## orthorhombic Au13Cu3 [Amm2], neutral vacancy on the Au sublattice (V_Au) (site 6 of 7), periodic cell with 32 atoms
vdW-DF3-opt2 results
density of states within about 0.4 eV of the Fermi level: 0.286 states/eV per atom

## Te3As4 [R-3m], neutral As vacancy (6-fold site), 49-atom cell
TASK results
remark: doubtful
density of states within about 0.4 eV of the Fermi level: 0.255 states/eV per atom

## orthorhombic InB3P2As2 [Amm2], Se substituting for As (Se_As), site fraction 1/18
r²SCAN+SOC results
density of states within about 0.4 eV of the Fermi level: 0.116 states/eV per atom

## A15 Nb₃Bi, Al-on-Bi substitution, substituted fraction x = 1/8
BEEF-vdW results
density of states within about 0.4 eV of the Fermi level: 0.932 states/eV per atom

## PdIn [Pm-3m], Ca substituting for Pd, 1 in 16
r2SCAN results
density of states within about 0.4 eV of the Fermi level: 0.351 states/eV per atom

## Nb2VAu2 [I4/mmm], neutral Nb-on-Au antisite, 25-atom cell
r2SCAN results
density of states within about 0.4 eV of the Fermi level: 0.772 states/eV per atom

## 6R-tantalum diselenide, S substituting for Se (S_Se) (site 2 of 4), site fraction 1/16
rVV10 results
density of states within about 0.4 eV of the Fermi level: 0.551 states/eV per atom

## rhombohedral Hf2NbCr2C5 [R3m], neutral vacancy on the Hf sublattice (V_Hf) (site 2 of 2), periodic cell with 40 atoms
PBEsol results
density of states within about 0.4 eV of the Fermi level: 0.469 states/eV per atom
spin polarisation near the Fermi level: 17.21 %
net spin moment of the cell: 6.694 μB
largest spin moment on one atom: 1.400 μB

## hcp elemental silver
MS0 results
density of states within about 0.4 eV of the Fermi level: 0.286 states/eV per atom

## tetragonal NbMnPt14 [P4/mmm]
r²SCAN+rVV10 results
density of states within about 0.4 eV of the Fermi level: 0.971 states/eV per atom
spin polarisation near the Fermi level: 5.94 %
largest spin moment on one atom: 4.148 μB

## orthorhombic Sr2IrPt3Ge4 [C222]
HSE03 results
density of states within about 0.4 eV of the Fermi level: 0.355 states/eV per atom

## MgZrSb2 [P-3m1], Ag substituting for Mg, 1 in 9
v2-sregTM results
density of states within about 0.4 eV of the Fermi level: 0.335 states/eV per atom

## orthorhombic Nb9Pd25Au2 [Immm], intermediate defect pair
HSE12s results
density of states within about 0.4 eV of the Fermi level: 0.405 states/eV per atom

## triclinic Hf2Ta2C3 [P-1], neutral Ta antisite on the Hf site (Ta_Hf), periodic cell with 35 atoms
HSE06 results
density of states within about 0.4 eV of the Fermi level: 0.237 states/eV per atom

## tetragonal Sr4NiPt11Ga16 [I4mm]
HISS results
density of states within about 0.4 eV of the Fermi level: 0.307 states/eV per atom

## cubic Ti4Co7Ge6 [Im-3m]
optB88-vdW results
density of states within about 0.4 eV of the Fermi level: 0.800 states/eV per atom

## orthorhombic TaNb2WS8 [Imm2], neutral vacancy on the S sublattice (V_S) (site 1 of 4), periodic cell with 24 atoms
MS-B86bl results
remark: doubtful: the cells may differ in a second way, such as a distortion that only some of them made, so their differences needn't come from the stated change
density of states within about 0.4 eV of the Fermi level: 0.495 states/eV per atom

## triclinic Pd7Al3 [P-1], In substituting for Al (In_Al) (10-fold site), site fraction 1/9
r2SCAN results
density of states within about 0.4 eV of the Fermi level: 0.297 states/eV per atom

## monoclinic Sc3SiSe2 [C2/c], neutral vacancy on the Sc sublattice (V_Sc) (site 2 of 2), periodic cell with 36 atoms
HSE06 results
density of states within about 0.4 eV of the Fermi level: 0.190 states/eV per atom

## L21 Co2FeAl
LDA results
density of states within about 0.4 eV of the Fermi level: 0.675 states/eV per atom
spin polarisation near the Fermi level: -33.37 %
largest spin moment on one atom: 2.622 μB
expt.: CoFe0.5Al0.5 (Pm-3m): ordered moment 2.68 μB (film, 10 nm, for Fe, 300 K, XMCD sum rules)

## Sc2RuCo [P4/mmm], Mn substituting for Co, 1 in 8
PBEsol results
density of states within about 0.4 eV of the Fermi level: 0.672 states/eV per atom
spin polarisation near the Fermi level: -9.46 %
net spin moment of the cell: 3.744 μB
largest spin moment on one atom: 3.220 μB

## GeSiC3 [Imm2], Ga substituting for C (next to 3 C), 1 in 30
LDA results
density of states within about 0.4 eV of the Fermi level: 0.090 states/eV per atom

## Sr3Pt4Zn4 [C2/m], In substituting for Zn (4-fold site), 1 in 12
BEEF-vdW results
density of states within about 0.4 eV of the Fermi level: 0.370 states/eV per atom

## hexagonal SrAs [P-6m2], neutral vacancy on the Sr sublattice (V_Sr) (site 2 of 2), periodic cell with 32 atoms
PBEsol results
density of states within about 0.4 eV of the Fermi level: 0.418 states/eV per atom